[r2SCAN+D3(BJ)-ATM] KLuO2 in P63/mmc: cell volume per atom = 15 Å3/atom
[r2SCAN+D3(BJ)-ATM] trigonal F6Na2Ti in No. 162: largest normal-mode wavenumber at the simulation cell's Brillouin-zone center = 608.0 1/cm
[HSE06] trigonal K3Nb2O8Y in No. 164: calculated band gap = 5.9 eV
[PET-OMat-S (machine-learned potential)] trigonal C5Nb2TiW2 in No. 156: formation energy per atom = -0.2 eV per atom
[r²SCAN] NbIr3Si4 in R3: cell volume per atom = 14 Å3/atom
[r²SCAN] α-Ge3N4, [11-20] axis strained uniaxially by -2.4%: calculated minimum direct band gap = 2.973 eV
[HSE06] orthorhombic CdMg2Se2Te in No. 36, [100] axis strained uniaxially by -3%: calculated band gap = 2.7 eV
[r²SCAN] scheelite-type GeO4Zr, under biaxial strain of +0.75% in the (001) plane (remark: without LO-TO splitting): highest phonon wavenumber at q = 0 (without LO–TO splitting) = 782 1/cm; vs expt.: unstrained GeO4Zr (I41/a): highest zone-centre phonon 802 cm⁻¹ (powder, Raman spectroscopy)
[PET-OMAD-S (machine-learned potential)] tetragonal Ca4GeTe5 in No. 139: softest optical mode frequency at q = 0 (negative if unstable) = -97.12 1/cm
[HISS] tetragonal BaNa2Se4Si in No. 121: calculated band gap = 3.5 eV
[HSE12s+SOC] monoclinic AsBa4BiMg2Sb2 in No. 6: cell volume per atom = 37 Å3/atom
[HSE06] trigonal Pb2Se2TeZn in No. 164, with the lattice vectors of Pb2CdSe2Te: calculated minimum direct band gap = 0.907 eV
[MACE-MPA-0+D3(BJ) (machine-learned potential)] orthorhombic GaIn5P4Sb2 in No. 21: cell volume per atom = 28 Å3/atom
[GGA-PBEsol] Li5CuO4 in C2/m, -1% biaxial strain in the (100) plane: softest optical mode frequency at q = 0 (negative if unstable) = 244.1 1/cm
[MACE-MPA-0 (machine-learned potential)] tetragonal Ag8ScTa in No. 83: bulk modulus K = 101 GPa
[LDA] orthorhombic Al2As2GaSb in No. 44: electron effective mass m* = 0.34 m₀
[r²SCAN] monoclinic Ba8Cd3Zn in No. 12: cell volume per atom = 46 Å3/atom
[r²SCAN] monoclinic AsBIn4P2Sb2 in No. 8: average nearest-neighbor distance for arsenic atoms = 2.616 angstrom, average nearest-neighbor distance for phosphorus atoms = 2.256 angstrom
[optPBE-vdW] Hf2Zr2Se4STe3 in Pm: formation energy per atom = -1.2 eV per atom
[PET-OMAD-S (machine-learned potential)] MgSc2Sn in P4/mmm: bulk modulus K = 61 GPa
[GGA-PBEsol] monoclinic Bi4GaIn5P2 in No. 5: calculated band gap = 0.0 eV
[BEEF-vdW] hexagonal S4SnW in No. 187: near-Fermi-level density of states (DOS, window half-width ≈ 0.2 eV) = 0.071 states/eV per atom
[GGA-PBEsol] tetragonal CaS5Sr4 in No. 139: formation energy per atom = -2.2 eV per atom
[HSE06] tetragonal Ge7Pd5 in No. 107: near-Fermi-level density of states (DOS, window half-width ≈ 0.4 eV) = 0.297 states/eV per atom